We ran PBEsol on wurtzite indium(III) phosphide (pressure: 0.5 GPa) and found that its volume per atom is 25.1 Å3/atom. When InP (F-43m) at ambient pressure is measured, the volume is 25.41 Å³/atom (diffraction).

We ran SevenNet-0 (machine-learned potential) on CsLiTe₂ in P6₃/mmc (pressure: 1.5 GPa) and found that its volume per atom is 36.6 Å3/atom.

When rock-salt hafnium mononitride in Fm-3m (-1.5% (001) biaxial strain) is calculated with r²SCAN, the volume per atom is 11.2 Å3/atom. Measurements on unstrained HfN (Fm-3m) find a volume of 11.53 Å³/atom (diffraction).

We ran MACE-MPA-0 (machine-learned potential) on Li₂NbO₆Ta in R-3 (+1.6% strain applied along the [1-100] axis) and found that its volume per atom is 11.1 Å3/atom.

We ran r²SCAN on Au₂Pb in Fd-3m (+3.6% (110) biaxial strain) and found that its volume per atom is 22.4 Å3/atom. Measurements on unstrained Au2Pb (Fd-3m) find a volume of 20.75 Å³/atom (diffraction).

When Cu₂GaInSe₄ in I-4 (-1% (001) biaxial strain) is calculated with LDA, the volume per atom is 22.5 Å3/atom.

When InLi₃ in Fm-3m is calculated with PBE+D3(BJ), the volume per atom is 16.9 Å3/atom.

We ran r²SCAN on As₃B₂Sc in Cmc2₁ (pressure: 16 GPa) and found that its volume per atom is 14.8 Å3/atom.